Computed values

According to r2SCAN, monoclinic TiNbVN₃ (No. 8) has an average volume per atom of 9.7 A^3/atom.

According to PBEsol, monoclinic Cu₂ZrTe₃ (No. 12) (at 8 gigapascals) has an average volume per atom of 21.3 A^3/atom.

At the optB86b-vdW level, 10H-SiC (P3m1) (at 8 GPa) shows an average volume per atom of 10.1 A^3/atom. In the lab, SiC (P3m1) at ambient pressure shows a volume of 10.34 Å³/atom (diffraction).

At the HSE06 level, orthorhombic In₄Ga₂P₃Bi₃ (No. 25) shows an average volume per atom of 29.5 A^3/atom.